Computed values

| Compound | Space group | experiment | Method | V/N [A^3/atom] |
|---|---|---|---|---|
| TaSi2 | I4/mmm | TaSi2 (P6422): volume = 14.47 Å³/atom (diffraction) | PBE+SOC | 14.7 |